Simulation summary

crystal; space group; functional; result; experimental value
Li3Y3ZrO8; C222; HSE; "calculated minimum direct band gap 5.91 eV; calculated SOC-corrected band gap 5.91 eV"; -
CaNiZn; Pnma; r²SCAN; "magnitude of the Ni quadrupole coupling constant 6.68 MHz; highest NQR transition frequency for Ni 3.53 MHz; V_zz(Zn) 2.62 ×10²¹ V/m²; η_Q(Zn) 0.43; magnitude of the Zn quadrupole coupling constant 7.72 MHz; highest NQR transition frequency for Zn 2.24 MHz"; -
Ti2Ga; Cmcm; r²SCAN; E_f -0.40 eV per atom; Ti2Ga (P63/mmc): formation enthalpy -117 kJ/mol (give or take 0.015, by high-temperature direct synthesis calorimetry)
Sc2TiIr3; Cmmm; r²SCAN; "density of states at the Fermi level with spin-orbit coupling 0.60 per eV per atom; cohesive energy with SOC 6.32 eV per atom"; -